HSE06@PBE predicts that Na2AgBi3S6 (space group P-1, No. 2) has a calculated widest gap near the Fermi level of 1.579 eV and a calculated gap between filled and empty levels of 1.579 eV. DFT-HSE06 gives GeSiO4 (space group C2, No. 5) a calculated widest gap near the Fermi level of 5.633 eV and a calculated gap between filled and empty levels of 5.633 eV. Experimentally, WMoS2Se2 (alloy, P63/mmc) has an optical gap of 1.74 eV (nanostructure, UV-Vis absorbance). r2SCAN+rVV10 gives WMoS2Se2 (space group P3m1, No. 156) a calculated widest gap near the Fermi level of 0.968 eV and a calculated gap between filled and empty levels of 0.968 eV. In the lab, PbFe0.5Nb0.5O3 (alloy, rhombohedral perovskite, R3) shows an ordered moment of 0.8 μB (polycrystal, for Fe, 77 K, neutron diffraction). In the lab, PbFe0.5Nb0.5O3 (perovskite, Cm) shows a band gap of 2.55 eV (powder, UV-Vis spectroscopy). HSE03 predicts that Pb2FeNbO6 (space group Pmm2, No. 25) (remark: not the ground state) has a calculated widest gap near the Fermi level of 1.237 eV, a calculated gap between filled and empty levels of 1.237 eV and a largest spin moment on one atom of 4.231 μB. DFT-PBEsol gives a neutral Cl vacancy in CaCH2O3Cl (space group C2/m) (32-atom cell) a calculated widest gap near the Fermi level of 3.176 eV and a calculated gap between filled and empty levels of 0.000 eV. In experiments on BaS2 (C2/c), the band gap is 2.72 eV (nanostructure, diffuse reflectance). r2SCAN+rVV10 predicts that neutral interstitial oxygen (O_i) in BaS2 (barium disulfide) (space group C2/c, No. 15) (24-atom cell) has a calculated widest gap near the Fermi level of 1.714 eV and a calculated gap between filled and empty levels of 1.714 eV. DFT-PBE predicts that a tin dopant on a cadmium site (Sn_Cd) in MgCdZn3O5 (space group R3m, No. 160) (1 in 4) has a calculated widest gap near the Fermi level of 0.255 eV and a calculated gap between filled and empty levels of 0.255 eV. In experiments on undoped AlN (adamantine, P63mc), the band gap is 6.2 eV (300 K). DFT-r2SCAN predicts that a gallium dopant on an aluminum site (Ga_Al) in AlN (aluminum nitride) (under +2.4% of biaxial strain in the (0001) plane, 1 in 36) has a calculated widest gap near the Fermi level of 4.249 eV and a calculated gap between filled and empty levels of 4.249 eV. DFT-PBEsol predicts that Ge2Si5 (space group P1, No. 1) has a calculated widest gap near the Fermi level of 0.416 eV and a calculated gap between filled and empty levels of 0.416 eV. In the lab, Mo0.5W0.5Se2 (monolayer, P63/mmc) shows an optical gap of 1.65 eV (monolayer, 12 K, photoluminescence). DFT-HSE06 gives MoWSe4 (space group P-6m2) a calculated widest gap near the Fermi level of 1.267 eV and a calculated gap between filled and empty levels of 1.267 eV. MS2 predicts that a boron dopant on a carbon site (B_C) (next to 1 Si and 3 Ti) in TiSiC2 (space group R3m, No. 160) (1 in 14) has a calculated widest gap near the Fermi level of 0.789 eV and a calculated gap between filled and empty levels of 0.000 eV. In experiments on undoped RuP2 (Pnnm), the optical gap is 0.8 eV (300 K, direct). DFT-HSE06 gives a cobalt dopant on a ruthenium site (Co_Ru) in marcasite-type ruthenium diphosphide (space group Pnnm, No. 58) (25% Co) a calculated widest gap near the Fermi level of 0.480 eV, a calculated gap between filled and empty levels of 0.480 eV, a net spin moment of the cell of 1 μB and a largest spin moment on one atom of 0.996 μB. DFT (LDA) gives Ge3Si3N8 (space group P-6, No. 174) a calculated widest gap near the Fermi level of 3.428 eV and a calculated gap between filled and empty levels of 3.428 eV. HSE06@PBE predicts that a neutral gallium antisite on the aluminum site (Ga_Al) (site 2 of 2) in InGa2Al5N8 (space group P-42m, No. 111) (32-atom cell) has a calculated widest gap near the Fermi level of 3.530 eV and a calculated gap between filled and empty levels of 3.530 eV. PBE+D3(BJ) predicts that W2SSe3 (space group P3m1, No. 156) has a calculated widest gap near the Fermi level of 0.818 eV and a calculated gap between filled and empty levels of 0.818 eV. HSE06@PBE predicts that In3Al2P3As2 (space group Cm, No. 8) has a calculated widest gap near the Fermi level of 1.169 eV and a calculated gap between filled and empty levels of 1.169 eV.